Computed values

Formula, Symmetry, System, experiment, Method, Remark, Elastic Debye temperature θD [K]
rhombohedral ScAlO₃ (scandium aluminate), R3c, -, -, r2SCAN+D3(BJ)-ATM, -, 808.3
orthorhombic platinum silicide, Pnma, -, -, PBE, -, 318.4
monoclinic AsIn₂P, Cm, -, -, PBE, doubtful, 253.8
monoclinic Ge₆Si₅Sn, C2, -, -, SevenNet-l3i5 (machine-learned potential), -, 331.6
anti-NiAs-type niobium nitride, -, -, "NbN (hexagonal epsilon-NbN, P63/mmc): Debye temperature = 738 K (ceramic, 300 K, from elastic constants, ultrasonic interferometry)", r2SCAN, -, 693.8
Na2GaAlO4, C2/m, -, -, PBEsol, -, 687.0
orthorhombic Si₇Sn, Amm2, on the lattice of GeSi7, -, GFN1-xTB (tight binding), -, 424.3
WN, P63mc, -, -, r2SCAN, -, 327.1
tetragonal LiO₂Ti, P4/mmm, -, -, vdW-DF, -, 842.7
HgMgSeTe, P4/mmm, -, -, LDA, -, 230.8
Ga3AlSb4, P-4m2, -, -, r2SCAN, -, 276.1
Ga5P2As2Sb, Imm2, -, -, GFN1-xTB (tight binding), -, 288.1